DFT results

SiC (space group P-6m2), +2.4% biaxial strain in the (0001) plane by rev-vdW-DF2 => theoretical E_g^dir 1.599 eV; vs measured: unstrained SiC (cubic, F-43m): smallest direct gap = 6.0 eV (300 K)
SnGe3TeSe3 (space group Pm, monoclinic), (001) biaxial strain, ε_∥ = +2.4%, ε_⊥ = 0 by optB86b-vdW => electron effective mass m* 0.27 m_0
BaMg2Bi2 (space group P-3m1) by PET-OMat-S (machine-learned potential) => average volume per atom 35.2 Å3/atom; vs measured: volume = 33.63 Å³/atom (diffraction)
NiAsVO5 (space group C2/c, monoclinic) by PBE+U => formation energy per atom -1.87 eV/atom
HfSnS4 (space group P-3m1), at 0.5 GPa by PBE0 => theoretical E_g^dir 3.253 eV
copper magnesium oxide (CuMgO2) (space group P-6m2, hexagonal) by PBE+D3(BJ) => electronic density of states near the Fermi level (within about 0.2 eV) 0.452 states/eV per atom, mean Fermi velocity ⟨v_F⟩ 2.963 10⁵ m/s
hafnium zirconium oxide (HfZrO4) (space group C2/m, monoclinic), same cell size and shape as HfTiO4 by PBE (remark: doubtful) => directionally averaged hole effective mass (harmonic mean) 4.295 m_0
In6P5As (space group C222, orthorhombic) by r2SCAN => directionally averaged hole effective mass (harmonic mean) 0.144 m_0